HSE06 gives Ga2Al2AsSb3 (Cm, #8) (with the lattice vectors of Ga2Al2PSb3) a theoretical direct gap Eg,dir of 1.187 eV.
HSE06 gives YSbV2O8 (P2, #3) a theoretical direct gap Eg,dir of 3.678 eV.
vdW-DF gives MgZnO2 (R3m) a theoretical direct gap Eg,dir of 1.911 eV. When MgZnO2 (alloy, P63mc) is measured, the band gap is 4.5 eV (film).
HSE06+D3 predicts that 3R-InSe (uniaxially strained by -3% along [1-100], zero transverse strain) has a theoretical direct gap Eg,dir of 1.470 eV, a strain energy of 6.152 meV atom⁻¹ and a uniaxial stress (tension positive) of -2.206 GPa. In experiments on unstrained InSe (rhombohedral, R3m), the smallest direct gap is 1.35 eV.
LC-ωPBE predicts that RbAlTe2 (C2/c) has a theoretical direct gap Eg,dir of 7.557 eV.
GW (G0W0 from r2SCAN) predicts that Cd2Pb2SeTe3 (R3m, #160) (with the lattice vectors of Cd2Hg2SeTe3) has a theoretical direct gap Eg,dir of 1.492 eV.
DD-r2SCANH gives In4AlP4As (I-4m2) a theoretical direct gap Eg,dir of 1.660 eV.
PBEsol predicts that Ba2HfPtO6 (Fm-3m) has a theoretical direct gap Eg,dir of 1.766 eV.